Computed values

compound  symmetry  case  theory  remark  calculated bandgap [eV]  observed
In4TeSeS2  -  sheet, -1% in-plane uniaxial strain perpendicular to the shortest lattice vector  PBE  -  1.4  -
anatase HfO2  I41/amd  -  HSE06@PBE  -  6.3  HfO2 (phase not stated): band gap = 5.68 eV
VSeS  P-6m2  on the lattice of WSeS  HSE03  -  0.0  -
ordered In$_{0.5}$Ga$_{0.5}$Te  -  atomically thin sheet  LDA  -  1.3  -
cubic lanthanum aluminate  Pm$\bar{3}$m  +1.6% biaxial (001) strain at constant perpendicular cell length  GW (G0W0@PBE)  -  4.6  unstrained LaAlO3 (amorphous): band gap = 5.6 eV
tin diselenide  I$\bar{4}$2d  -  WC  doubtful: it relaxed to a cell whose proportions differ from the given one's by over 8%  0.7  SnSe2 (P-3m1): band gap = 1.31 eV (indirect absorption edge at 5-300 K)
ordered Ge$_{0.2}$Si$_{0.8}$  Cm  biaxially strained by +0.5% in the (100) plane  GFN1-xTB (tight binding)  -  0.4  Ge0.2Si0.8 (alloy, amorphous): optical gap = 1.62 eV (film, hydrogenated (a-Si1-xGex:H), glow discharge)
CdZnS2  P3m1  -  WC  -  1.2  -